Calculated properties

Crystal & Space group & Theory & Theoretical band gap [eV] & observed \\
\hline
Li2Cu2ZrSe4 & C2/m & DFT-HSE06 & 0.6 & - \\
PbO & P4/nmm & DFT-HSE06 & 2.2 & band gap = 1.8 eV (tetragonal alpha-PbO (litharge), single crystal, reflectivity) \\
Ge3As2P & C2/m & an optimally tuned hybrid with spin-orbit coupling & 1.0 & - \\
Co2Mn3O8 & Pmn21 & r2SCAN+U & 1.5 & - \\
LaNiCd & P-62m & DFT-r2SCAN & 0.0 & - \\
LiSr2GaAs2F2 & P-4m2 & DFT-HSE06 & 1.6 & - \\
Cu3AsS4 & Pmn21 & DFT-HSE06 & 0.9 & band gap = 1.24 eV \\
Ti8O13 & R-3 & GW (G0W0 from r2SCAN) & 0.5 & - \\
GaSiO3 & I41/a & DFT-r2SCAN & 3.7 & - \\
Ba3Si6O12N2 & P-3 & DFT-HSE06 & 6.3 & optical gap = 5.25 eV (powder, Tauc plot with exponent 1/2, diffuse reflectance) \\
HgSbP & I212121 & DFT-HSE06 & 0.0 & - \\
AgIBr4 & C2/c & DFT-HSE06 & 2.9 & - \\